DFT results

At the GFN1-xTB (tight binding) level, B3PAs2 [Imm2, no. 44] shows a volume of 12.7 Å³/atom.

At the PBEsol level, α-GaAgO2 shows a lowest optical phonon at the zone centre (negative if imaginary) of 84.19 cm⁻¹.

At the PBE level, Sn5SiGe6 [P31m, no. 157] (under biaxial strain of +2% in the (0001) plane, other dimensions fixed) shows a mean distance to the nearest neighbour of 2.608 Å, a shortest distance from Sn to its first shell of neighbours of 2.696 Å and a longest distance from Sn to its first shell of neighbours of 2.761 Å.

At the PBE level, InS [I4/mcm, no. 140] (-0.75% axial strain in the [001] direction) shows a volume of 26.2 Å³/atom. In experiments on unstrained InS (Pnnm), the volume is 23.29 Å³/atom (diffraction).